PdNiGe (P4/nmm) by DFT-PBE → volume 14 Å³ per atom
Cu4Cd4AsP3 (P-43m) by DFT-PBEsol (remark: doubtful: it includes the strain energy of another functional's geometry) → ΔE_f 0.1 eV per atom
InTe (indium monotelluride) (P-6m2) by PBE+D3(BJ) → volume 35 Å³ per atom; vs measured: InTe (Fm-3m): volume = 29.22 Å³/atom (diffraction)
Sr2LaTaO6 (P4/mmm) by SevenNet-0 (machine-learned potential) → volume 16 Å³ per atom
ScGa2Al3N6 (Cm) by PET-OMat-S (machine-learned potential) → incompressibility 171 GPa
Cd3SeTe2 (Imm2) by DFT (r2SCAN) (remark: doubtful: it includes the strain energy of another functional's geometry) → ΔE_f -0.6 eV per atom
GaS (Fm-3m) by optB88-vdW → DOS within ~0.2 eV of E_F 0.450 states/eV per atom
pyrite-type tin dioxide (Pa-3), +1% biaxial strain in the (111) plane by DFT-PBE (remark: doubtful) → directionally averaged hole effective mass (harmonic mean) 2.610 m0